Calculated properties

Mo$_{3}$S$_{2}$Se$_{2}$Te$_{2}$ (No. 156) by r2SCAN+D3(BJ) => V/N 21.7 Å³ per atom
Fr$_{3}$KBrCl$_{3}$ (No. 38) by mBEEF => V/N 44.2 Å³ per atom
MnAlGe (manganese aluminum germanide) (No. 107) by r2SCAN => V/N 12.8 Å³ per atom [measured: MnAlGe (P4/nmm): volume 15.15 Å³/atom (diffraction)]
NbMnAl (No. 194), no spin by PBEsol => V/N 14.2 Å³ per atom
Cu$_{3}$S$_{2}$Se (No. 160) by N12 => V/N 17.9 Å³ per atom
Gd$_{2}$C (digadolinium carbide) (No. 166) by vdW-DF-cx+U => V/N 23.0 Å³ per atom
Ba3CaS4 (P4/mmm) by r2SCAN => V/N 31.0 Å³ per atom
Mg2Hf2SbAs (Cmcm), -0.5% biaxial strain in the (001) plane by r2SCAN+D3(BJ)-ATM => V/N 21.1 Å³ per atom